r²SCAN gives orthorhombic Ge<sub>2</sub>Si<sub>2</sub>C (#44) ((100)-plane biaxial strain: -2.4%) an a of 3.657 angstrom, a cell length b of 3.547 angstrom, a c-axis lattice parameter of 25.30 angstrom, a ρ<sub>calc</sub> of 4.319 g cm⁻³, a mean nearest-neighbor separation of 2.147 angstrom and a shortest Si–neighbor distance in the first coordination shell of 2.032 angstrom.

r²SCAN gives orthorhombic calcium lead tin oxide (CaPbSn<sub>2</sub>O<sub>6</sub>) (#25) (under 12 GPa pressure) an a of 3.962 angstrom, a cell length b of 7.942 angstrom, a c-axis lattice parameter of 4.006 angstrom, a ρ<sub>calc</sub> of 7.651 g cm⁻³, a mean nearest-neighbor separation of 2.089 angstrom and a shortest O–neighbor distance in the first coordination shell of 1.967 angstrom.

r²SCAN predicts that Sr2Zn4Ga3Sn (P-4m2) (+1.2% biaxial strain in the (110) plane) has an a of 4.403 angstrom, a c-axis lattice parameter of 11.08 angstrom, a ρ<sub>calc</sub> of 5.913 g cm⁻³, a mean nearest-neighbor separation of 2.746 angstrom, a shortest Sr–neighbor distance in the first coordination shell of 3.329 angstrom and a longest Sr bond length in the first coordination shell of 3.633 angstrom.

r²SCAN predicts that trigonal RhSn<sub>4</sub> intermetallic (#152) (under 0.5 GPa pressure) has an a of 6.819 angstrom, a c-axis lattice parameter of 8.639 angstrom, a ρ<sub>calc</sub> of 8.272 g cm⁻³, a mean nearest-neighbor separation of 2.759 angstrom, a shortest Rh–neighbor distance in the first coordination shell of 2.726 angstrom and a longest Rh bond length in the first coordination shell of 2.849 angstrom. In the lab, RhSn4 (P3121) at ambient pressure shows a = 6.784, c = 8.616 Å (single crystal, 300 K, X-ray diffraction).

r²SCAN predicts that In4BiTe3 (I4/mmm) has an a of 6.232 angstrom, a c-axis lattice parameter of 12.47 angstrom, a ρ<sub>calc</sub> of 7.209 g cm⁻³ and a mean nearest-neighbor separation of 3.116 angstrom.

HSE06 predicts that tetragonal Ca<sub>4</sub>Sb<sub>2</sub>S (#122) ((001)-plane biaxial strain: +0.5%) has an a of 9.200 angstrom, a c-axis lattice parameter of 9.503 angstrom, a ρ<sub>calc</sub> of 3.599 g cm⁻³, a mean nearest-neighbor separation of 2.989 angstrom, a shortest S–neighbor distance in the first coordination shell of 2.955 angstrom and a longest S bond length in the first coordination shell of 2.955 angstrom.

PBEsol predicts that Fe2Ni9As (P4/mmm) (at 7.5 GPa) has an a of 3.470 angstrom, a c-axis lattice parameter of 10.40 angstrom, a ρ<sub>calc</sub> of 9.478 g cm⁻³, a mean nearest-neighbor separation of 2.436 angstrom, a shortest Ni–neighbor distance in the first coordination shell of 2.432 angstrom and a longest Ni bond length in the first coordination shell of 2.483 angstrom.

HSE06+D3 gives monoclinic C<sub>6</sub>FI<sub>2</sub>N<sub>3</sub>O<sub>6</sub> (#5) (+1% uniaxial deformation along [001]) an a of 10.97 angstrom, a cell length b of 8.748 angstrom, a c-axis lattice parameter of 6.441 angstrom, a ρ<sub>calc</sub> of 2.608 g cm⁻³, a mean nearest-neighbor separation of 1.372 angstrom and a shortest F–neighbor distance in the first coordination shell of 1.315 angstrom.

HSE06+D3 predicts that SiH8 (I-4m2) has an a of 5.363 angstrom, a c-axis lattice parameter of 7.445 angstrom, a ρ<sub>calc</sub> of 0.561 g cm⁻³, a mean nearest-neighbor separation of 1.155 angstrom, a shortest Si–neighbor distance in the first coordination shell of 1.482 angstrom and a longest Si bond length in the first coordination shell of 1.482 angstrom.

r2SCAN+D3(BJ) gives triclinic C<sub>9</sub>H<sub>5</sub>N (#2) (under 1 GPa pressure) an a of 3.629 angstrom, a cell length b of 8.560 angstrom, a c-axis lattice parameter of 10.10 angstrom, a ρ<sub>calc</sub> of 1.407 g cm⁻³, a mean nearest-neighbor separation of 1.147 angstrom and a shortest C–neighbor distance in the first coordination shell of 1.080 angstrom.

r²SCAN gives KTlZn2P2 (P-3m1) an a of 4.037 angstrom, a c-axis lattice parameter of 10.18 angstrom, a ρ<sub>calc</sub> of 5.041 g cm⁻³ and a mean nearest-neighbor separation of 2.694 angstrom.

HSE06 gives monoclinic Cu<sub>4</sub>Zn<sub>2</sub>SnGeSe<sub>8</sub> (#5) (under 1 GPa pressure) (remark: doubtful: the cell may not be fully relaxed) an a of 7.989 angstrom, a cell length b of 11.21 angstrom, a c-axis lattice parameter of 7.996 angstrom, a ρ<sub>calc</sub> of 5.603 g cm⁻³, a mean nearest-neighbor separation of 2.419 angstrom and a volume change of -1.893 %.

r²SCAN gives orthorhombic calcium tantalum oxide (Ca<sub>2</sub>TaO<sub>3</sub>) (#71) (under 16 GPa pressure) an a of 3.024 angstrom, a cell length b of 4.486 angstrom, a c-axis lattice parameter of 10.03 angstrom, a ρ<sub>calc</sub> of 7.540 g cm⁻³, a mean nearest-neighbor separation of 2.232 angstrom and a shortest Ca–neighbor distance in the first coordination shell of 2.243 angstrom.

r²SCAN gives tetragonal Ni<sub>8</sub>CuRhAl<sub>10</sub> intermetallic (#139) ((001)-plane biaxial strain: +1.5%) an a of 4.123 angstrom, a c-axis lattice parameter of 28.55 angstrom, a ρ<sub>calc</sub> of 6.199 g cm⁻³, a mean nearest-neighbor separation of 2.494 angstrom, a shortest Ni–neighbor distance in the first coordination shell of 2.482 angstrom and a longest Ni bond length in the first coordination shell of 2.502 angstrom.

r2SCAN+rVV10 predicts that NbW3Se5Te3 (P3m1) (-1.5% uniaxial strain along [0001]) has an a of 3.428 angstrom, a c-axis lattice parameter of 26.55 angstrom, a ρ<sub>calc</sub> of 8.741 g cm⁻³, a mean nearest-neighbor separation of 2.598 angstrom, a shortest Se–neighbor distance in the first coordination shell of 2.544 angstrom and a longest Se bond length in the first coordination shell of 2.567 angstrom.

r2SCAN+D3(BJ) predicts that γ-SeO<sub>2</sub> has an a of 5.083 angstrom, a cell length b of 4.494 angstrom, a c-axis lattice parameter of 14.69 angstrom, a ρ<sub>calc</sub> of 4.392 g cm⁻³, a mean nearest-neighbor separation of 1.691 angstrom and a shortest O–neighbor distance in the first coordination shell of 1.631 angstrom. In experiments on SeO2 (selenolite, tetragonal, P42/mbc), the density is 4.161 g/cm³ (299 K, X-ray diffraction).

r²SCAN gives monoclinic Sc<sub>4</sub>AsSb<sub>2</sub>Bi (#10) (under 1.5 GPa pressure) an a of 7.076 angstrom, a cell length b of 4.078 angstrom, a c-axis lattice parameter of 7.105 angstrom, a ρ<sub>calc</sub> of 6.071 g cm⁻³, a mean nearest-neighbor separation of 2.849 angstrom and a shortest As–neighbor distance in the first coordination shell of 2.802 angstrom.

r2SCAN+D3(BJ) gives WMoS2Se2 (P-6m2) an a of 3.234 angstrom, a c-axis lattice parameter of 12.68 angstrom, a ρ<sub>calc</sub> of 7.255 g cm⁻³ and a mean nearest-neighbor separation of 2.467 angstrom.

r²SCAN gives trigonal magnesium lead tin sulfide (MgPb<sub>3</sub>Sn<sub>2</sub>S<sub>6</sub>) (#156) ((0001)-plane biaxial strain: -1%) an a of 4.043 angstrom, a c-axis lattice parameter of 20.48 angstrom, a ρ<sub>calc</sub> of 6.161 g cm⁻³, a mean nearest-neighbor separation of 2.861 angstrom, a shortest S–neighbor distance in the first coordination shell of 2.702 angstrom and a longest S bond length in the first coordination shell of 2.986 angstrom.

r²SCAN gives orthorhombic Co<sub>5</sub>Ga<sub>6</sub> intermetallic (#71) (+2% uniaxial deformation along [100]) an a of 4.096 angstrom, a cell length b of 5.537 angstrom, a c-axis lattice parameter of 12.00 angstrom, a ρ<sub>calc</sub> of 8.698 g cm⁻³, a mean nearest-neighbor separation of 2.428 angstrom and a shortest Ga–neighbor distance in the first coordination shell of 2.412 angstrom.

r²SCAN predicts that tetragonal tungsten silicide (W<sub>3</sub>Si<sub>2</sub>) (#127) ((001)-plane biaxial strain: +1%) has an a of 6.629 angstrom, a c-axis lattice parameter of 3.275 angstrom, a ρ<sub>calc</sub> of 14.02 g cm⁻³, a mean nearest-neighbor separation of 2.533 angstrom, a shortest W–neighbor distance in the first coordination shell of 2.534 angstrom and a longest W bond length in the first coordination shell of 2.585 angstrom.

r²SCAN gives Mg2RhIn (Cmcm) an a of 5.846 angstrom, a cell length b of 10.27 angstrom, a c-axis lattice parameter of 4.702 angstrom, a ρ<sub>calc</sub> of 6.266 g cm⁻³, a mean nearest-neighbor separation of 2.819 angstrom and a shortest Mg–neighbor distance in the first coordination shell of 2.780 angstrom.

r²SCAN predicts that B2 TiCo (#221) has an a of 2.988 angstrom, a ρ<sub>calc</sub> of 6.646 g cm⁻³ and a mean nearest-neighbor separation of 2.588 angstrom. Measurements on it find a = 2.986 Å (powder, X-ray diffraction).

r2SCAN+rVV10 gives Sn2Te3 (R-3m) an a of 4.232 angstrom, a c-axis lattice parameter of 30.83 angstrom, a ρ<sub>calc</sub> of 6.461 g cm⁻³, a mean nearest-neighbor separation of 2.995 angstrom, a shortest Sn–neighbor distance in the first coordination shell of 2.959 angstrom and a longest Sn bond length in the first coordination shell of 3.136 angstrom.

PBEsol gives Rh4Ni (R-3m) an a of 2.653 angstrom, a c-axis lattice parameter of 31.95 angstrom, a ρ<sub>calc</sub> of 12.03 g cm⁻³ and a mean nearest-neighbor separation of 2.594 angstrom.

r²SCAN gives tetragonal Mo<sub>4</sub>CrMn<sub>3</sub> intermetallic (#123) (remark: doubtful) an a of 3.034 angstrom, a c-axis lattice parameter of 12.26 angstrom, a ρ<sub>calc</sub> of 8.841 g cm⁻³, a mean nearest-neighbor separation of 2.628 angstrom, a shortest Cr–neighbor distance in the first coordination shell of 2.601 angstrom and a longest Cr bond length in the first coordination shell of 2.601 angstrom.

r²SCAN predicts that tetragonal V<sub>5</sub>Ru<sub>3</sub> intermetallic (#123) has an a of 2.964 angstrom, a c-axis lattice parameter of 12.05 angstrom, a ρ<sub>calc</sub> of 8.752 g cm⁻³, a mean nearest-neighbor separation of 2.571 angstrom, a shortest Ru–neighbor distance in the first coordination shell of 2.589 angstrom and a longest Ru bond length in the first coordination shell of 2.593 angstrom.

r²SCAN predicts that monoclinic TaNb<sub>2</sub>Ni<sub>2</sub>Al<sub>7</sub> intermetallic (#8) has an a of 13.54 angstrom, a cell length b of 5.395 angstrom, a c-axis lattice parameter of 4.935 angstrom, a ρ<sub>calc</sub> of 6.217 g cm⁻³, a mean nearest-neighbor separation of 2.647 angstrom and an angle between the a and c axes of the conventional cell of 94.03 deg.

r2SCAN+D3(BJ) predicts that orthorhombic CI<sub>3</sub>F (#62) has an a of 8.854 angstrom, a cell length b of 10.55 angstrom, a c-axis lattice parameter of 6.849 angstrom, a ρ<sub>calc</sub> of 4.273 g cm⁻³, a mean nearest-neighbor separation of 1.843 angstrom and a shortest C–neighbor distance in the first coordination shell of 1.348 angstrom.

r²SCAN gives Fe5Si (P4/mmm) an a of 2.952 angstrom, a c-axis lattice parameter of 7.937 angstrom, a ρ<sub>calc</sub> of 7.377 g cm⁻³ and a mean nearest-neighbor separation of 2.460 angstrom.

r²SCAN gives monoclinic Ta<sub>8</sub>Nb<sub>2</sub>Pd intermetallic (#12) (-0.8% uniaxial deformation along [010]) an a of 16.71 angstrom, a cell length b of 3.291 angstrom, a c-axis lattice parameter of 7.335 angstrom, a ρ<sub>calc</sub> of 14.84 g cm⁻³, a mean nearest-neighbor separation of 2.835 angstrom and a shortest Nb–neighbor distance in the first coordination shell of 2.833 angstrom.

PBEsol gives MgMoF6 (R-3) an a of 5.552 angstrom, a c-axis lattice parameter of 13.62 angstrom, a ρ<sub>calc</sub> of 3.210 g cm⁻³ and a mean nearest-neighbor separation of 1.954 angstrom.